DFT results

## MgSnN2 (R3m)
BLYP results
Hill-averaged shear modulus GH: 51.75 GPa
VRH Young's modulus: 131.5 GPa
elastic stiffness constant C11: 189.7 GPa
elastic stiffness constant C12: 65.11 GPa
elastic stiffness constant C13: 38.25 GPa
elastic stiffness constant C33: 197.9 GPa

## FeCoPtNi (Pmmm, #47)
PET-OMat-S (machine-learned potential) results
Hill-averaged shear modulus GH: 96.23 GPa
VRH Young's modulus: 244.7 GPa
ν_VRH: 0.271
polycrystalline longitudinal elastic wave velocity vl: 4.983 km/s
isotropic aggregate VS: 2.792 km/s
elastic Debye temperature θD: 399.8 K

## InGaNAs (P3m1, #156)
PET-OMAD-S+D3(BJ) (machine-learned potential) results
Hill-averaged shear modulus GH: 30.08 GPa
VRH Young's modulus: 81.34 GPa
elastic stiffness constant C11: 129.5 GPa
elastic stiffness constant C12: 72.45 GPa
elastic stiffness constant C13: 61.76 GPa
elastic stiffness constant C33: 180.1 GPa

## SnSiO4 (P2)
SevenNet-l3i5 (machine-learned potential) results
Hill-averaged shear modulus GH: 17.48 GPa
VRH Young's modulus: 41.94 GPa

## Hf2Ti2CN3 (R-3m)
SevenNet-l3i5 (machine-learned potential) results
Hill-averaged shear modulus GH: 143.9 GPa
VRH Young's modulus: 363.3 GPa
elastic stiffness constant C11: 434.0 GPa
elastic stiffness constant C12: 161.5 GPa
elastic stiffness constant C13: 168.3 GPa
elastic stiffness constant C33: 426.6 GPa

## CaCd2As2 (P-3m1), on the lattice of CaCd2P2
DFT-PBE results
Hill-averaged shear modulus GH: 34.49 GPa
VRH Young's modulus: 89.11 GPa
elastic stiffness constant C11: 127.5 GPa
elastic stiffness constant C12: 57.19 GPa
elastic stiffness constant C13: 44.13 GPa

## ScInGa2O6 (Cm, #8)
SevenNet-0+D3(BJ) (machine-learned potential) results
Hill-averaged shear modulus GH: 34.91 GPa
VRH Young's modulus: 95.31 GPa
ν_VRH: 0.365
polycrystalline longitudinal elastic wave velocity vl: 5.520 km/s
isotropic aggregate VS: 2.545 km/s
elastic Debye temperature θD: 371.1 K

## Ba4PbHf5O15 (P4/mmm, #123)
MACE-MPA-0 (machine-learned potential) results
Hill-averaged shear modulus GH: 93.95 GPa
VRH Young's modulus: 236.5 GPa
elastic stiffness constant C11: 304.7 GPa
elastic stiffness constant C12: 93.72 GPa
elastic stiffness constant C13: 91.69 GPa
elastic stiffness constant C33: 304.6 GPa

## NaYF4 (R-3m, #166)
PET-MAD-S 1.6 (machine-learned potential) results
Hill-averaged shear modulus GH: 36.83 GPa
VRH Young's modulus: 91.10 GPa
elastic stiffness constant C11: 142.5 GPa
elastic stiffness constant C12: 46.40 GPa
elastic stiffness constant C13: 25.78 GPa
elastic stiffness constant C33: 72.98 GPa

## MgHg2S2Se (P3m1, #156)
SevenNet-0 (machine-learned potential) results
Hill-averaged shear modulus GH: 10.11 GPa
VRH Young's modulus: 28.16 GPa
elastic stiffness constant C11: 62.94 GPa
elastic stiffness constant C12: 35.96 GPa
elastic stiffness constant C13: 31.63 GPa
elastic stiffness constant C33: 69.17 GPa

## Pb4AsTe2Br (P1), P1 order
PET-OMAD-S (machine-learned potential) results
Hill-averaged shear modulus GH: 17.41 GPa
VRH Young's modulus: 45.08 GPa
frequency of the highest optical mode at Γ in the computed cell: 135.5 cm^-1
energy relative to the C2/m ordering: -1.682 meV atom⁻¹

## Al5GaAs6 (P31m)
DFT-PBE results
Hill-averaged shear modulus GH: 38.86 GPa
VRH Young's modulus: 97.50 GPa
elastic stiffness constant C11: 123.2 GPa
elastic stiffness constant C12: 43.86 GPa
elastic stiffness constant C13: 30.19 GPa

## CuGaHfTiO6 (R3, #146)
SevenNet-l3i5 (machine-learned potential) results
Hill-averaged shear modulus GH: 35.14 GPa
VRH Young's modulus: 97.68 GPa
elastic stiffness constant C11: 267.9 GPa
elastic stiffness constant C12: 150.0 GPa
elastic stiffness constant C13: 83.74 GPa
elastic stiffness constant C33: 197.1 GPa

## CuInSe2 (P3m1, #156)
PET-MAD-S 1.6 (machine-learned potential) results
Hill-averaged shear modulus GH: 18.20 GPa
VRH Young's modulus: 49.16 GPa
elastic stiffness constant C11: 88.12 GPa
elastic stiffness constant C12: 47.84 GPa
elastic stiffness constant C13: 29.65 GPa
elastic stiffness constant C33: 103.9 GPa
observed: CuInSe2 (I-42d): shear modulus 21.81 GPa (polycrystal, 295 K, from pulse-echo speeds of sound); CuInSe2 (chalcopyrite, I-42d): Young's modulus 68.8 GPa (ultrasound)

## RuCoPdSi6 (Imm2, #44)
PET-OMat-S (machine-learned potential) results
Hill-averaged shear modulus GH: 56.02 GPa
VRH Young's modulus: 148.8 GPa
ν_VRH: 0.328
polycrystalline longitudinal elastic wave velocity vl: 6.283 km/s
isotropic aggregate VS: 3.181 km/s
elastic Debye temperature θD: 435.4 K

## RhTa3O8 (P2/m, #10)
MACE-MPA-0 (machine-learned potential) results
Hill-averaged shear modulus GH: 48.06 GPa
VRH Young's modulus: 126.1 GPa